{"compound": "B7N5P2", "space_group": "I-4m2", "system": "external pressure of 5 GPa", "method": "PET-OMat-S+D3(BJ) (machine-learned potential)", "lattice thermal conductivity (κxx + κyy + κzz)/3 at room temperature [W m⁻¹ K⁻¹]": 185.4, "300 K lattice thermal conductivity (LTC) transverse to the c axis [W m⁻¹ K⁻¹]": 232.3, "direction-averaged lattice contribution to the thermal conductivity at room temperature with every element isotopically pure [W m⁻¹ K⁻¹]": 212.0}
{"compound": "PdTe2 (palladium ditelluride)", "space_group": "Pnnm", "method": "PBEsol", "calculated E_gap [eV]": 0.0, "lab value": "PdTe2 (P-3m1): band gap 0 eV (a metal, no gap)"}
{"compound": "Li4SrAs2", "space_group": "R-3m", "method": "PBEsol", "calculated E_gap [eV]": 0.8}
{"compound": "Sc3In2Al2N7", "space_group": "R-3m", "method": "PBEsol", "calculated minimum direct band gap [eV]": 1.129}
{"compound": "YCd2NbO6", "space_group": "R3", "method": "SevenNet-l3i5+D3(BJ) (machine-learned potential)", "lowest zone-centre optic mode frequency (negative when imaginary) [1/cm]": 76.74}
{"compound": "Ba2LaZrO6", "space_group": "C2/m", "system": "external pressure of 12 GPa", "method": "PBEsol", "V/N [Å³ per atom]": 15}
{"compound": "AlCu", "space_group": "I41/amd", "method": "SG4", "near-Fermi-level density of states (DOS, window half-width ≈ 0.2 eV) [states/eV per atom]": 0.354, "average vF [10⁵ m/s]": 9.005, "unscreened plasma energy averaged over polarisation directions [eV]": 8.038, "ħω_p,ab [eV]": 8.319, "intraband plasma frequency ωp (E ∥ c) [eV]": 7.445, "ρ × λ (directional average) [10⁻¹⁶ Ω m²]": 7.769}
{"compound": "ordered GaSb0.25P0.75", "space_group": "P-43m", "method": "HSE06", "formation enthalpy [eV/atom]": -0.4}